Calculated properties

We ran HSE06 on a neutral Al interstitial in Al2Mg3Se6 (R3) (33-atom cell) (remark: doubtful: a missing or small moment may come from starting with too little spin, or none) and found that its theoretical widest band gap in the vicinity of the Fermi level is 1.433 eV, its theoretical electronic gap between occupied and empty levels is 0.000 eV, its M_tot per cell is 0.000 Bohr magnetons and its maximum spin magnetic moment on a single atom is 0.000 Bohr magnetons.
When a Se-for-S substitution (next to 6 Sr) in CaSr3S4 (P4/mmm) (1 in 16) is calculated with DD-r2SCANH, the theoretical widest band gap in the vicinity of the Fermi level is 4.250 eV and the theoretical electronic gap between occupied and empty levels is 4.250 eV.
When a P-for-Te substitution in SnGa4Sb2Te (I-42m) (1 in 4) is calculated with HSE06, the theoretical widest band gap in the vicinity of the Fermi level is 0.712 eV and the theoretical electronic gap between occupied and empty levels is 0.000 eV.
When a neutral Sb-on-As antisite defect (site 1 of 4) in Ga6InAs4Sb3 (P1) (28-atom cell) is calculated with PBE0+SOC, the theoretical widest band gap in the vicinity of the Fermi level is 1.074 eV and the theoretical electronic gap between occupied and empty levels is 1.074 eV.
When Eu substituting for La in rhombohedral LaGaO3 (R-3c) (25% Eu) is calculated with DD-PBE0, the theoretical widest band gap in the vicinity of the Fermi level is 3.241 eV, the theoretical electronic gap between occupied and empty levels is 2.231 eV, the M_tot per cell is 6 Bohr magnetons and the maximum spin magnetic moment on a single atom is 5.923 Bohr magnetons. As measured, undoped LaGaO3 (orthorhombic perovskite, Pnma) has a band gap of 4.4 eV.
We ran HISS on gadolinium titanate (Fd-3m) and found that its theoretical widest band gap in the vicinity of the Fermi level is 5.311 eV, its theoretical electronic gap between occupied and empty levels is 5.311 eV and its maximum spin magnetic moment on a single atom is 6.905 Bohr magnetons. In the lab, it shows a band gap of 3.5 eV (cubic pyrochlore) and an ordered moment of 1.9 μB (pyrochlore, for Gd, 0.25 K, less ordered Gd sublattice (1/4 of sites), 4-k model, neutron diffraction).
When a Bi-for-Se substitution (next to 6 Pb) in Pb2MgSe3 (P-3m1) (1 in 12) is calculated with HSE06, the theoretical widest band gap in the vicinity of the Fermi level is 0.538 eV and the theoretical electronic gap between occupied and empty levels is 0.000 eV.
We ran DD-RSH-CAM on KGdS2 (R-3m) (remark: doubtful: the k-points may have missed a band edge, or a crossing of bands) and found that its theoretical widest band gap in the vicinity of the Fermi level is 3.565 eV and its theoretical electronic gap between occupied and empty levels is 3.565 eV. In experiments on KGdS2 (R-3m), the band gap is 3.76 eV (doped, band edge in photoluminescence excitation).
We ran r²SCAN on a neutral C vacancy (site 1 of 2) in K2HN3C3O3 (Cmcm) (24-atom cell) and found that its theoretical widest band gap in the vicinity of the Fermi level is 3.667 eV and its theoretical electronic gap between occupied and empty levels is 3.667 eV. Experiment gives undoped K2HN3C3O3 (Cmcm) an optical gap of 4.94 eV (UV absorption cut-off edge).
When a neutral S vacancy (next to 3 In and 1 Mg) in Mg2TiIn3S8 (R-3m) (28-atom cell) is calculated with r²SCAN, the theoretical widest band gap in the vicinity of the Fermi level is 0.489 eV and the theoretical electronic gap between occupied and empty levels is 0.165 eV.
We ran HSE06 on a Bi-for-Y substitution (site 2 of 2) in ZnY2O4 (C2/m) (1 in 8) and found that its theoretical widest band gap in the vicinity of the Fermi level is 3.978 eV and its theoretical electronic gap between occupied and empty levels is 3.978 eV.
We ran LAK on In2AsSb (Pmc2_1) and found that its theoretical widest band gap in the vicinity of the Fermi level is 0.204 eV and its theoretical electronic gap between occupied and empty levels is 0.204 eV. As measured, InAs0.50Sb0.50 (alloy, zinc blende, F-43m) has a band gap of 0.11 eV (film, 5 K, magneto-infrared transmission).
We ran HSE06 on SnGe12Si3 (Pm) and found that its theoretical widest band gap in the vicinity of the Fermi level is 0.636 eV and its theoretical electronic gap between occupied and empty levels is 0.636 eV.
When Ag2CdGeS4 (Pmn21) is calculated with LDA, the theoretical widest band gap in the vicinity of the Fermi level is 0.601 eV and the theoretical electronic gap between occupied and empty levels is 0.601 eV. In experiments on Ag2CdGeS4 (Pna21), the band gap is 2.32 eV (UV/vis/NIR diffuse reflectance).
We ran AM05 on Cd substituting for Zn (site 2 of 4) in BeZn7Te8 (Amm2) (1 in 14) and found that its theoretical widest band gap in the vicinity of the Fermi level is 1.363 eV and its theoretical electronic gap between occupied and empty levels is 1.363 eV.
When orthorhombic lanthanum orthotantalate is calculated with DD-RSH-CAM, the theoretical widest band gap in the vicinity of the Fermi level is 6.227 eV and the theoretical electronic gap between occupied and empty levels is 6.227 eV.
We ran r²SCAN on Al2GaIn3P6 (Pm) and found that its theoretical widest band gap in the vicinity of the Fermi level is 1.806 eV and its theoretical electronic gap between occupied and empty levels is 1.806 eV.
When CaSb2O4 (C2/m) is calculated with DD-PBE0, the theoretical widest band gap in the vicinity of the Fermi level is 4.218 eV and the theoretical electronic gap between occupied and empty levels is 4.218 eV.
We ran DD-RSH-CAM on a neutral missing Ga atom in gallium mononitride (P4_2/mnm) (32-atom cell) (remark: doubtful) and found that its theoretical widest band gap in the vicinity of the Fermi level is 1.305 eV. When undoped GaN (wurtzite, P63mc) is measured, the band gap is 3.39 eV (298 K).
When a K-for-Sr substitution in orthorhombic strontium tin oxide (Pnma) (1 in 8) is calculated with PBEsol, the theoretical widest band gap in the vicinity of the Fermi level is 1.923 eV and the theoretical electronic gap between occupied and empty levels is 0.000 eV. Measurements on undoped SrSnO3 (Pnma) find a band gap of 3.93 eV.
When a neutral Ga-on-Al antisite defect (site 3 of 3) in Al3GaN4 (Cc) (32-atom cell) is calculated with HSE06, the theoretical widest band gap in the vicinity of the Fermi level is 4.486 eV and the theoretical electronic gap between occupied and empty levels is 4.486 eV. When Al0.75Ga0.25N (alloy, wurtzite, P63mc) is measured, the band gap is 5.25 eV (film, 300 K, deep-UV photoluminescence).
When a Cd substitutional (site 1 of 2) in elemental sulfur (P3_221) (5.56% Cd) is calculated with r2SCAN+D4, the theoretical widest band gap in the vicinity of the Fermi level is 1.235 eV and the theoretical electronic gap between occupied and empty levels is 1.235 eV. Measurements on undoped S (orthorhombic, Fddd) find a band gap of 2.6 eV.
We ran vdW-DF on a Bi-for-Se substitution (next to 1 Se) in AsSe2 (C2/m) (1 in 24) and found that its theoretical widest band gap in the vicinity of the Fermi level is 0.394 eV and its theoretical electronic gap between occupied and empty levels is 0.000 eV.
When a Bi-for-Pb substitution in TiPbLa2O6 (R3) (1 in 4) is calculated with LDA, the theoretical widest band gap in the vicinity of the Fermi level is 1.354 eV and the theoretical electronic gap between occupied and empty levels is 0.378 eV.
When Ga substituting for Ge (site 2 of 2) in GeNO2 (Pm) (1 in 8) is calculated with HSE06+D3(BJ), the theoretical widest band gap in the vicinity of the Fermi level is 3.841 eV, the theoretical electronic gap between occupied and empty levels is 0.688 eV, the M_tot per cell is 1 Bohr magnetons and the maximum spin magnetic moment on a single atom is 0.629 Bohr magnetons.
We ran HSE06 on a neutral missing Cl atom in PbCs2Cl2At2 (I4/mmm) (35-atom cell) and found that its theoretical widest band gap in the vicinity of the Fermi level is 1.529 eV, its theoretical electronic gap between occupied and empty levels is 0.918 eV, its M_tot per cell is 1 Bohr magnetons and its maximum spin magnetic moment on a single atom is 0.137 Bohr magnetons.
When InHg2AgS4 (I-42m) is calculated with r²SCAN, the theoretical widest band gap in the vicinity of the Fermi level is 0.246 eV and the theoretical electronic gap between occupied and empty levels is 0.246 eV.
We ran r2SCAN0 on HgCd3S4 (P-4m2) and found that its theoretical widest band gap in the vicinity of the Fermi level is 2.509 eV and its theoretical electronic gap between occupied and empty levels is 2.509 eV.
We ran HSE06 on a neutral Ga interstitial in Al2Ga3InP6 (C222) (24-atom cell) and found that its theoretical widest band gap in the vicinity of the Fermi level is 0.281 eV and its theoretical electronic gap between occupied and empty levels is 0.000 eV.
When SnSi2Ge3 (Cc) is calculated with evGW0@PBEsol, the theoretical widest band gap in the vicinity of the Fermi level is 0.576 eV and the theoretical electronic gap between occupied and empty levels is 0.576 eV.
When an As-for-S substitution (site 1 of 5) in ZnCd5S5Se (Cm) (10% As) is calculated with DD-PBE0 (remark: doubtful: differences from other cells or methods may come from unequal k-meshes, smearings or other settings), the theoretical widest band gap in the vicinity of the Fermi level is 1.113 eV.
We ran r²SCAN on a neutral missing N atom (site 8 of 8) in Ga3InN4 (P3m1) (48-atom cell) and found that its theoretical widest band gap in the vicinity of the Fermi level is 1.033 eV and its theoretical electronic gap between occupied and empty levels is 0.000 eV. Experiment gives Ga3InN4 (alloy, P63mc) a band gap of 2.55 eV (film, 105 nm, 295 K, optical transmission).